Simulation summary

SrCa2F6 (No. 139), -1% biaxial strain in the (001) plane by r²SCAN+D3(BJ) -> hole effective mass m_h* harmonically averaged over directions 2.083 m0, energy difference ΔE with respect to the unstrained lattice 1.544 meV per atom, avg. in-plane stress (+ = tension) -1.773 GPa
alpha-quartz SiO2 (No. 154), -0.5% biaxial strain in the (0001) plane by Tersoff (force field) -> atomic volume 13.7 Å^3/atom [experiment: unstrained SiO2 (P3221): volume = 12.57 Å³/atom (diffraction)]